Calculated properties

SrPbSn2O6 (R3), -1.6% uniaxial strain along [0001] by DD-r2SCANH+SOC → calculated E<sub>g</sub> (direct) 4.487 eV
HfN (P6<sub>3</sub>/mmc) by r2SCAN → intrinsic resistivity at 300 K 17.0 μΩ·cm [observed: HfN (Fm-3m): resistivity = 33 μΩ cm (295 K, handbook value)]
Rb<sub>3</sub>WO<sub>3</sub>F<sub>3</sub> (R3) by HISS → calculated E<sub>g</sub> (direct) 6.939 eV
Mn4CN (Fdd2) by HSE06 (remark: doubtful) → calculated energy gap 0.00 eV
Sb<sub>2</sub>S<sub>2</sub>Te (R-3m), biaxially strained by +0.75% in the (0001) plane by r2SCAN+D3(BJ) → strain component in the direction normal to (0001) -0.786 %
In<sub>2</sub>ZrF<sub>6</sub> (P-3m1), biaxially strained by -1.2% in the (0001) plane by r2SCAN → calculated E<sub>g</sub> (direct) 3.846 eV
Ba2HgTe2F2 (P-4m2) by HLE17 → m<sub>h</sub>* (harmonic average over directions) 0.824 m₀
Ge3Si5 (I-42m) by GFN1-xTB (tight binding) → lowest optical phonon frequency at Γ (imaginary shown as negative) 87.45 cm⁻¹
hexagonal BN by rev-vdW-DF2 (remark: without LO-TO splitting) → ω<sub>max</sub>(Γ) 1345 cm⁻¹ [observed: highest zone-centre phonon = 1365 cm⁻¹ (hexagonal layered (h-BN), powder, Raman spectroscopy)]
Y<sub>2</sub>C (P6<sub>3</sub>/mmc) by r2SCAN → density ρ 4.514 g/cm^3, average nearest-neighbour interatomic distance 2.475 Å, length of lattice vector a 3.591 Å, c lattice constant 12.51 Å, minimum Y–neighbor distance d<sub>min</sub> 2.475 Å
ordered SrNiSi<sub>2.5</sub>Ge<sub>0.5</sub> (Amm2) by PBEsol → K<sub>0</sub> 97 GPa
ZrSi<sub>4</sub>C<sub>5</sub> (I-4) by RPA@r2SCAN → enthalpy of formation -0.16 eV per atom
Au5AgZn (P4/mmm) by PET-OMAD-S (machine-learned potential) → elastic stiffness constant C<sub>44</sub> 43.06 GPa, Poisson's ratio (Voigt–Reuss–Hill average) 0.400, longitudinal acoustic velocity (polycrystalline average) 3.313 km s⁻¹, polycrystalline transverse sound velocity 1.353 km s⁻¹, Debye temperature (elastic) 176.5 K
Sr<sub>4</sub>ZnIn (P4/mmm) by MACE-MPA-0 (machine-learned potential) (remark: without LO-TO splitting) → ω<sub>max</sub>(Γ) 100 cm⁻¹
Hf<sub>2</sub>TiSe<sub>3</sub>S<sub>3</sub> (P1), at 1.5 GPa by LDA → atomic volume 20.4 Å³ per atom
D022 TaAl<sub>3</sub>, strained +0.75% in shear between [100] and [001] by PET-OMAD-S (machine-learned potential) → elastic strain energy 0.231 meV atom⁻¹, σ<sub>shear</sub> 0.641 GPa